Computed values

[HSE06] Y6Pd2LiHg3 in I4mm: calculated energy band gap = 0.00 eV
[r²SCAN+D3(BJ)] HfNb2S6 in P-31m: density = 5.098 g/cc, mean nearest-neighbour distance = 2.487 Å, unit-cell edge length a = 5.970 Å, unit-cell parameter c = 5.874 Å, average of the 3 shortest interatomic distances from the S site = 2.495 Å
[PBEsol] SrKSb in No. 129: c33 = 28.62 GPa, c44 = 2.95 GPa, median optical transition energy E_med = 3.101 eV, isotropic Poisson ratio (VRH) = 0.335, polycrystalline longitudinal sound velocity = 2.736 km s⁻¹, speed of sound (shear waves, polycrystal) = 1.362 km s⁻¹
[MACE-MPA-0 (machine-learned potential)] Mo3Ru2Nb4 in No. 164 (remark: without LO-TO splitting): highest phonon wavenumber at q = 0 (without LO–TO splitting) = 227 cm⁻¹
[HSE12s] In3Ga2AlSb6 in P3m1: calculated energy band gap = 0.25 eV
[HSE06+D3(BJ)] Sn3SeS5 in No. 146, uniaxial [11-20] strain of -0.75%: calculated direct band gap = 2.176 eV, total energy per atom referenced to zero strain = 0.503 meV/atom, axial stress under uniaxial loading (tensile positive) = -0.976 GPa
[HISS] alpha-cobalt in No. 194 (remark: doubtful: it relaxed to a cell whose proportions differ from the given one's by over 8%): DOS near E_F (about ±0.4 eV) = 0.490 states/eV per atom, spin polarization ratio near the Fermi energy = -55.79 %, largest atomic spin magnetic moment = 2.136 μB; vs experimental value: ordered moment 1.71 μB (powder, for Co)
[r2SCAN] AlCo3W2 in No. 65, (001) plane strained biaxially by -3.6%, remaining dimensions unchanged: minimum optical phonon frequency ω_min at the Γ point (imaginary modes negative) = 75.79 cm⁻¹